{"compound": "In2GaAl3Se3S3", "space_group": "P31m", "method": "HSE06+D3", "density ρ [g cm⁻³]": 3.923, "mean nearest-neighbour distance [Å]": 2.419, "lattice constant a [Å]": 6.490, "c [Å]": 8.277, "mean interatomic distance between gallium and its 4 nearest neighbouring atoms [Å]": 2.458, "mean interatomic distance between indium and its 4 nearest neighbouring atoms [Å]": 2.605}
{"compound": "Sn3Ge2S10", "space_group": "P-3m1", "method": "rVV10", "density ρ [g cm⁻³]": 4.083, "mean nearest-neighbour distance [Å]": 2.564, "lattice constant a [Å]": 3.647, "mean first-shell distance at the S site [Å]": 2.713}
{"compound": "copper gallium diselenide", "space_group": "P6_3/mmc", "expt.": "CuGaSe2 (chalcopyrite, I-42d): density = 5.56 g/cm³", "method": "r2SCAN meta-GGA", "density ρ [g cm⁻³]": 5.321, "mean nearest-neighbour distance [Å]": 2.334, "lattice constant a [Å]": 3.804, "c [Å]": 14.51, "average nearest-neighbor distance at the 4-coordinate Se site [Å]": 2.507}
{"compound": "scandium disilicide", "space_group": "P6/mmm", "expt.": "a = 3.66, c = 3.87 Å (diffraction)", "method": "DFT (PBEsol)", "density ρ [g cm⁻³]": 3.397, "mean nearest-neighbour distance [Å]": 2.514, "lattice constant a [Å]": 4.004, "c [Å]": 3.560, "average nearest-neighbor distance at the 12-coordinate Sc site [Å]": 2.918}
{"compound": "H", "space_group": "P63/mmc", "system": "at 2 GPa", "expt.": "H2 (solid, P63/mmc) at ambient pressure: density = 86.503 kg/m³, or 0.086503 g/cm³ (13.803 K, para-hydrogen, at triple point)", "method": "HSE06+D3", "density ρ [g cm⁻³]": 0.221, "mean nearest-neighbour distance [Å]": 0.742, "d_min(H–first shell) [Å]": 0.742, "largest H–ligand distance in the first coordination shell [Å]": 0.742}
{"compound": "Pb2Sn2Se2TeS", "space_group": "Cm", "method": "r2SCAN meta-GGA", "density ρ [g cm⁻³]": 6.858, "mean nearest-neighbour distance [Å]": 2.905, "lattice constant a [Å]": 14.65, "unit-cell edge length b [Å]": 4.337, "c [Å]": 7.483, "cell angle beta (conventional cell) [°]": 99.17}
{"compound": "W3Zn2CdGe6", "space_group": "Fmmm", "method": "r2SCAN meta-GGA", "density ρ [g cm⁻³]": 10.64, "mean nearest-neighbour distance [Å]": 2.689, "lattice constant a [Å]": 5.483, "unit-cell edge length b [Å]": 7.920, "c [Å]": 17.69, "average nearest-neighbor distance at the 12-coordinate Ge site [Å]": 2.836}
{"compound": "HfTi2Re", "space_group": "Immm", "method": "r2SCAN meta-GGA", "density ρ [g cm⁻³]": 10.88, "mean nearest-neighbour distance [Å]": 2.668, "lattice constant a [Å]": 3.220, "unit-cell edge length b [Å]": 4.644, "c [Å]": 9.400, "average nearest-neighbor distance at the 8-coordinate Re site [Å]": 2.720}
{"compound": "TiW4", "space_group": "R-3m", "method": "r2SCAN meta-GGA", "density ρ [g cm⁻³]": 16.45, "mean nearest-neighbour distance [Å]": 2.717, "lattice constant a [Å]": 4.461, "c [Å]": 13.77, "average nearest-neighbor distance at the 8-coordinate W site [Å]": 2.735}
{"compound": "BaMg3O4", "space_group": "Cmmm", "method": "r2SCAN meta-GGA", "density ρ [g cm⁻³]": 4.616, "mean nearest-neighbour distance [Å]": 2.219, "lattice constant a [Å]": 6.611, "unit-cell edge length b [Å]": 9.272, "c [Å]": 3.219, "average nearest-neighbor distance at the 6-coordinate Ba site [Å]": 2.508}
{"compound": "ZrTaC2", "space_group": "P-3m1", "method": "r2SCAN meta-GGA", "density ρ [g cm⁻³]": 10.23, "mean nearest-neighbour distance [Å]": 2.274, "lattice constant a [Å]": 3.238, "c [Å]": 15.89, "average nearest-neighbor distance at the 6-coordinate Zr site [Å]": 2.330}
{"compound": "CdZn3SeTeS2", "space_group": "Pmm2", "method": "r2SCAN meta-GGA", "density ρ [g cm⁻³]": 5.037, "mean nearest-neighbour distance [Å]": 2.429, "lattice constant a [Å]": 4.054, "unit-cell edge length b [Å]": 8.156, "c [Å]": 5.775, "average nearest-neighbor distance at the 4-coordinate Cd site [Å]": 2.601}
{"compound": "ZnBeSe2", "space_group": "I-42d", "method": "r2SCAN meta-GGA", "density ρ [g cm⁻³]": 4.880, "mean nearest-neighbour distance [Å]": 2.296, "lattice constant a [Å]": 5.434, "c [Å]": 10.71, "mean interatomic distance between zinc and its 4 nearest neighbouring atoms [Å]": 2.444}
{"compound": "CuGeNS", "space_group": "P63mc", "method": "r2SCAN meta-GGA", "density ρ [g cm⁻³]": 3.737, "lattice constant a [Å]": 3.840, "c [Å]": 12.69}
{"compound": "In2GaAlP4", "space_group": "Cm", "method": "r2SCAN meta-GGA", "density ρ [g cm⁻³]": 4.063, "mean nearest-neighbour distance [Å]": 2.411, "lattice constant a [Å]": 13.37, "unit-cell edge length b [Å]": 4.019, "c [Å]": 6.956, "cell angle beta (conventional cell) [°]": 100.0}
{"compound": "WAlSe4", "space_group": "Cmmm", "method": "r2SCAN meta-GGA", "density ρ [g cm⁻³]": 6.488, "mean nearest-neighbour distance [Å]": 2.481, "lattice constant a [Å]": 8.353, "unit-cell edge length b [Å]": 8.929, "c [Å]": 3.615, "mean interatomic distance between selenium and its 3 nearest neighbouring atoms [Å]": 2.528}
{"compound": "Hf4N4At3Br", "space_group": "Fmm2", "method": "r2SCAN+D3(BJ)", "density ρ [g cm⁻³]": 8.455, "mean nearest-neighbour distance [Å]": 2.404, "lattice constant a [Å]": 7.404, "unit-cell edge length b [Å]": 8.191, "c [Å]": 19.17, "mean interatomic distance between astatine and its 2 nearest neighbouring atoms [Å]": 3.025}
{"compound": "WGa2", "space_group": "Cmcm", "method": "r2SCAN meta-GGA", "density ρ [g cm⁻³]": 11.88, "mean nearest-neighbour distance [Å]": 2.579, "lattice constant a [Å]": 3.634, "unit-cell edge length b [Å]": 13.65, "c [Å]": 3.645, "average nearest-neighbor distance at the 12-coordinate Ga site [Å]": 2.812}
{"compound": "BaCaCdSb2", "space_group": "Cmc2_1", "method": "r2SCAN meta-GGA", "density ρ [g cm⁻³]": 5.293, "mean nearest-neighbour distance [Å]": 3.074, "lattice constant a [Å]": 4.751, "unit-cell edge length b [Å]": 18.82, "c [Å]": 7.483, "average nearest-neighbor distance at the 4-coordinate Cd site [Å]": 2.921}
{"compound": "Ba2Cr2OSe2F2", "space_group": "I4/mmm", "method": "r2SCAN meta-GGA", "remark": "not the ground state", "density ρ [g cm⁻³]": 5.606, "mean nearest-neighbour distance [Å]": 2.487, "lattice constant a [Å]": 4.224, "c [Å]": 19.61, "average nearest-neighbor distance at the 2-coordinate Cr site [Å]": 2.112}
{"compound": "Pd6In3HfGa2", "space_group": "Cmmm", "method": "r2SCAN meta-GGA", "density ρ [g cm⁻³]": 10.84, "mean nearest-neighbour distance [Å]": 2.695, "lattice constant a [Å]": 4.504, "unit-cell edge length b [Å]": 13.28, "c [Å]": 6.664, "mean interatomic distance between hafnium and its 8 nearest neighbouring atoms [Å]": 2.739}
{"compound": "BaAgSb", "space_group": "P63/mmc", "expt.": "a = 4.837, c = 9.177 Å (diffraction)", "method": "r2SCAN meta-GGA", "density ρ [g cm⁻³]": 6.385, "mean nearest-neighbour distance [Å]": 3.087, "lattice constant a [Å]": 4.861, "c [Å]": 9.326, "average nearest-neighbor distance at the 14-coordinate Ba site [Å]": 3.794}
{"compound": "CoGaF6", "space_group": "R-3", "method": "r2SCAN meta-GGA", "density ρ [g cm⁻³]": 4.324, "mean nearest-neighbour distance [Å]": 1.893, "lattice constant a [Å]": 4.946, "c [Å]": 13.20, "average nearest-neighbor distance at the 6-coordinate Co site [Å]": 1.913}
{"compound": "MoNi3", "space_group": "Pm-3n", "method": "r2SCAN meta-GGA", "density ρ [g cm⁻³]": 9.611, "mean nearest-neighbour distance [Å]": 2.341, "lattice constant a [Å]": 4.547, "average nearest-neighbor distance at the 12-coordinate Mo site [Å]": 2.542}
{"compound": "InB4P4Sb", "space_group": "I-4", "method": "r2SCAN meta-GGA", "density ρ [g cm⁻³]": 4.455, "mean nearest-neighbour distance [Å]": 2.078, "lattice constant a [Å]": 7.766, "c [Å]": 4.990, "average nearest-neighbor distance at the 4-coordinate In site [Å]": 2.458}
{"compound": "Al5Sn", "space_group": "Cmmm", "method": "r2SCAN meta-GGA", "density ρ [g cm⁻³]": 3.942, "mean nearest-neighbour distance [Å]": 2.815, "lattice constant a [Å]": 4.189, "unit-cell edge length b [Å]": 12.71, "c [Å]": 4.014, "average nearest-neighbor distance at the 12-coordinate Al site [Å]": 2.924}
{"compound": "HfTiOS", "space_group": "P6_3mc", "method": "r2SCAN meta-GGA", "density ρ [g cm⁻³]": 8.671, "mean nearest-neighbour distance [Å]": 2.298, "lattice constant a [Å]": 3.127, "c [Å]": 12.41, "average nearest-neighbor distance at the 6-coordinate O site [Å]": 2.275}
{"compound": "Mo2BSn", "space_group": "P6_3/mmc", "method": "r2SCAN meta-GGA", "density ρ [g cm⁻³]": 8.897, "mean nearest-neighbour distance [Å]": 2.358, "lattice constant a [Å]": 3.217, "c [Å]": 13.38, "average nearest-neighbor distance at the 6-coordinate Sn site [Å]": 2.875}
{"compound": "CuAlGaO4", "space_group": "Imma", "method": "r2SCAN meta-GGA", "remark": "doubtful: the cells may differ in a second way, such as a distortion that only some of them made, so their differences needn't come from the stated change", "density ρ [g cm⁻³]": 5.441}
{"compound": "Ti4PtAg", "space_group": "Cmmm", "method": "r2SCAN meta-GGA", "density ρ [g cm⁻³]": 8.344, "mean nearest-neighbour distance [Å]": 2.772, "lattice constant a [Å]": 4.391, "unit-cell edge length b [Å]": 10.21, "c [Å]": 4.390, "average nearest-neighbor distance at the 12-coordinate Pt site [Å]": 2.884}
{"compound": "YTi5Al4", "space_group": "P4/mmm", "method": "r2SCAN meta-GGA", "density ρ [g cm⁻³]": 4.145, "mean nearest-neighbour distance [Å]": 2.828, "lattice constant a [Å]": 2.864, "c [Å]": 21.30, "mean first-shell distance at the Ti site [Å]": 2.835}
{"compound": "ZrNb2AlC2", "space_group": "P6_3/mmc", "method": "r2SCAN meta-GGA", "density ρ [g cm⁻³]": 6.435, "mean nearest-neighbour distance [Å]": 2.321, "lattice constant a [Å]": 3.183, "c [Å]": 19.30, "average nearest-neighbor distance at the 3-coordinate Nb site [Å]": 2.178}